VOCl (Pmmn) was studied in LDA, where its spin moment of V equals 0.00 μB. Measurements on it find an ordered moment of 1.3 μB (for V, 2 K, neutron powder diffraction).